{"formula": "iridium (Ir)", "case": "under an applied pressure of 2.5 GPa", "experiment": "Ir (Fm-3m) at ambient pressure: volume 14.15 Å³/atom (diffraction)", "xc": "GGA-PBEsol", "cell volume per atom [Å^3/atom]": 14.0}
{"formula": "AlB2-type tantalum diboride", "case": "under an applied pressure of 4 GPa", "experiment": "TaB2 (P6/mmm) at ambient pressure: volume 8.93 Å³/atom (diffraction)", "xc": "PET-OMAD-S (machine-learned potential)", "cell volume per atom [Å^3/atom]": 8.9}
{"formula": "cubic sodium selenoantimonate", "case": "(001)-plane biaxial strain: +1.5%", "experiment": "unstrained Na3SbSe4 (I-43m): volume 26.38 Å³/atom (diffraction)", "xc": "r²SCAN", "cell volume per atom [Å^3/atom]": 26.7}
{"formula": "magnesium aluminate spinel", "sg": "Fd-3m, #227", "case": "-3% strain applied along the [001] axis", "experiment": "unstrained MgAl2O4 (Fd-3m): volume 9.87 Å³/atom (diffraction)", "xc": "PET-OMAD-S (machine-learned potential)", "cell volume per atom [Å^3/atom]": 9.5}
{"formula": "YCu", "sg": "Pm-3m", "xc": "GGA-PBEsol", "cell volume per atom [Å^3/atom]": 20.1}
{"formula": "ordered Ta0.5Nb0.5Mo", "sg": "P4/mmm, #123", "xc": "PET-OMAD-S (machine-learned potential)", "cell volume per atom [Å^3/atom]": 16.3}
{"formula": "fluorite-type cobalt disilicide", "case": "under an applied pressure of 4 GPa", "experiment": "CoSi2 (Fm-3m) at ambient pressure: volume 12.87 Å³/atom (diffraction)", "xc": "PET-OMat-S (machine-learned potential)", "cell volume per atom [Å^3/atom]": 12.6}
{"formula": "B2 AuY", "sg": "Pm-3m, #221", "experiment": "volume 22.54 Å³/atom (diffraction)", "xc": "GGA-PBE", "cell volume per atom [Å^3/atom]": 23.4}
{"formula": "graphite (C)", "sg": "P63/mmc", "experiment": "volume 8.82 Å³/atom (diffraction)", "xc": "LDA", "cell volume per atom [Å^3/atom]": 8.5}
{"formula": "magnesium oxide (MgO)", "case": "(110)-plane biaxial strain: +2%", "experiment": "unstrained MgO (Fm-3m): volume 9.44 Å³/atom (diffraction)", "xc": "PBE+D3", "remark": "doubtful", "cell volume per atom [Å^3/atom]": 9.6}
{"formula": "defect chalcopyrite cadmium indium telluride", "experiment": "volume 34.10 Å³/atom (diffraction)", "xc": "GGA-PBE", "cell volume per atom [Å^3/atom]": 36.8}
{"formula": "layered hexagonal scandium nitride", "experiment": "ScN (Fm-3m): volume 11.46 Å³/atom (diffraction)", "xc": "PET-OMAD-S (machine-learned potential)", "cell volume per atom [Å^3/atom]": 13.1}